crystal & space group & experimental value & theory & V/N [Å³/atom] \\
\hline
ZrCuSi & Pnma & - & MACE-MPA-0 (machine-learned potential) & 15.5 \\
monoclinic SrCaAuP & #8 & - & HSE06 hybrid DFT & 30.1 \\
michenerite (PdBiTe) & - & - & r2SCAN meta-GGA & 25.3 \\
orthorhombic CdSiPAs & #24 & - & vdW-DF-C09 & 22.8 \\
monoclinic ordered Sc₀.₂₅Ga₀.₂₅In₀.₅N & #6 & - & r2SCAN meta-GGA & 14.2 \\
hexagonal Y₃RhAg₂Ga₃ & #189 & - & GGA-PBEsol & 19.8 \\
hexagonal NiSn & #191 & NiSn (P63/mmc): volume = 18.18 Å³/atom (diffraction) & r2SCAN meta-GGA & 17.0 \\
SrLiSn & P-6m2 & - & GGA-PBEsol & 27.4 \\
Pd5InSe & P4/mmm & - & r2SCAN meta-GGA & 16.6 \\
orthorhombic In₂HfO₅ & #63 & - & r2SCAN meta-GGA & 14.3 \\
tetragonal Ti₂CoIrAs₂ & #115 & - & GGA-PBEsol & 15.6 \\
triclinic Ba₄Pt₄Ga₆SnPb & #1 & - & r2SCAN meta-GGA & 24.9 \\
monoclinic Zr₂CoS₄ & #8 & - & r2SCAN meta-GGA & 19.3 \\
trigonal Sc₉Bi₃C₂N & #164 & - & HSEsol & 18.1 \\
orthorhombic CrCo₂ & #63 & - & GGA-PBEsol & 10.2 \\
monoclinic Cs₂SrPb₂Se₄ & #12 & - & MACE-MPA-0 (machine-learned potential) & 39.0 \\